* As1 Hf4 N2 S1 (P-6m2, No. 187): optB88-vdW mean density of states in a window of roughly ±0.2 eV centred on E_F 0.375 states/eV per atom
* KLi2SbS4 (I-42m): DFT (PBEsol) elastic stiffness c13 17.97 GPa, elastic stiffness c33 28.44 GPa, elastic stiffness c44 14.76 GPa, ν_VRH 0.275, polycrystalline longitudinal elastic wave velocity v_l 4.128 km s⁻¹, polycrystalline shear wave velocity 2.301 km s⁻¹
* Cs1 H4 K3 S4 (R3m, No. 160): SevenNet-0 (machine-learned potential) mean atomic volume 26.3 Å³ per atom
* Ba1 Ge1 Pd1 Zn2 (Imm2, No. 44), external pressure of 2 GPa: PET-MAD-S 1.6 (machine-learned potential) lowest zone-center optical phonon frequency (negative if imaginary) 39.14 cm⁻¹
* monoclinic As2Te3, uniaxial strain ∥ [001]: -3%: rVV10 mean atomic volume 30.0 Å³ per atom; vs experiment: unstrained As2Te3 (C2/m): volume 28.45 Å³/atom (diffraction)
* AuPd2 (Immm): PET-OMAD-S (machine-learned potential) bulk modulus 179 GPa
* Ca4 O10 Zr3 (I4/mmm, No. 139): DFT (r2SCAN) m_e* 0.55 m₀
* Cd1 Cu2 Se1 Si1 Te3 (Cm, No. 8): HISS (remark: without LO-TO splitting) ω_max(Γ) 402 cm⁻¹
* Rh1 Ti1 Zn1 (P4mm, No. 99): DFT (r2SCAN) formation energy -0.58 eV atom⁻¹
* α-cristobalite GeO2: DFT (r2SCAN) unit-cell edge length a 4.983 Å, unit-cell parameter c 7.114 Å, theoretical density 3.935 g cm⁻³, average nearest-neighbor distance 1.744 Å, d_min(Ge–first shell) 1.744 Å, longest center-to-vertex distance in the Ge coordination polyhedron 1.746 Å; vs experiment: a = 4.99, c = 7.06 Å (α-cristobalite type); GeO2 (α): density 6.239 g/cm³
* CaLaSe2 (R-3m): r2SCAN+SOC calculated band-gap energy 0.00 eV
* Hf1 S2 Se2 Sn1 (Cm, No. 8): r2SCAN+D3(BJ) (remark: without LO-TO splitting) ω_max(Γ) 309 cm⁻¹
* Al1 Ga1 In2 Se4 (P1, No. 1): hybrid DFT (HSE06) harmonic average of the effective mass of holes over crystal directions 0.361 m₀, ΔE_mix vs. P-1 InAlSe2 and P-1 InGaSe2 1.295 meV per atom
* Ga1 Ti3 (Pm-3n, No. 223): DFT (PBEsol) (remark: without LO-TO splitting) ω_max(Γ) 330 cm⁻¹
* C2 Cu1 Rb1 (P4_2/mmc, No. 131): WC mean atomic volume 24.3 Å³ per atom; vs experiment: volume 25.13 Å³/atom (diffraction)
* Cr1 Ru1 Ta1 Ti1 (P4mm, No. 99): DFT (LDA) (remark: doubtful: it includes the strain energy of another functional's geometry) formation energy -0.31 eV atom⁻¹
* Se2 Sn1 Sr1 (R-3m, No. 166): DFT (PBEsol) harmonic average of the effective mass of holes over crystal directions 0.297 m₀, G_H 27.49 GPa, Young's modulus (Voigt–Reuss–Hill average) 69.70 GPa, elastic stiffness c11 82.47 GPa, elastic stiffness c12 25.31 GPa
* Cd2STe (P-4m2), +2.4% uniaxial strain along [100]: PET-MAD-S 1.6 (machine-learned potential) mean atomic volume 30.2 Å³ per atom
* As2 Au1 Cs4 Cu1 (C2/m, No. 12), uniaxial strain ∥ [100]: -1.5%: DFT (r2SCAN) unit-cell edge length a 7.678 Å, lattice parameter b 11.23 Å, unit-cell parameter c 6.644 Å, theoretical density 5.463 g cm⁻³, average nearest-neighbor distance 2.995 Å, d_min(As–first shell) 2.321 Å
* GeSe2 (P63mc): r2SCAN+rVV10 mean atomic volume 22.9 Å³ per atom
* PbGeP2 (I-42d): hybrid DFT (HSE06) mean atomic volume 23.8 Å³ per atom
* Au1 Ni1 Rh4 (P4/mmm, No. 123): WC calculated band-gap energy 0.00 eV
* Al1 Ta1 (Cmmm, No. 65): hybrid DFT (HSE06) calculated band-gap energy 0.00 eV; vs experiment: Al1 Ta1 (phase not stated): band gap 0 eV (metallic, no gap)
* Cu3TaS2Te2 (Cmm2): PET-OMAD-S (machine-learned potential) bulk modulus 38 GPa
* Ga4 In1 P3 Sb2 (R3m, No. 160), (0001)-plane biaxial strain: +3%: r2SCAN+D3(BJ)-ATM mean atomic volume 25.5 Å³ per atom
* Cu1 Mg1 Ni1 Zn1 (F-43m, No. 216): DFT (PBEsol) elastic stiffness c44 86.48 GPa, ν_VRH 0.359
* Cd3 Mg1 S2 Se1 Te1 (Pm, No. 6): DFT (r2SCAN) S–neighbour distance averaged over the 4 closest atoms 2.538 Å, Te–neighbour distance averaged over the 4 closest atoms 2.779 Å
* Mo1 Ta2 (P-3m1, No. 164): DFT (PBEsol) formation energy -0.11 eV atom⁻¹
* O3 P2 (R3m, No. 160): HSE06+D3 calculated min. direct gap 5.659 eV
* Ga1 In1 N4 Sc2 (P3m1, No. 156), uniaxial strain ∥ [0001]: +1.6%: GW (G0W0 from r2SCAN) calculated min. direct gap 2.426 eV
* Be2 Ge1 P4 Si1 (I-4, No. 82): DFT (r2SCAN) m_e* 0.33 m₀
* Ag1 Al1 Cu1 Ir1 (F-43m, No. 216): r2SCAN+SOC mean density of states in a window of roughly ±0.2 eV centred on E_F 0.335 states/eV per atom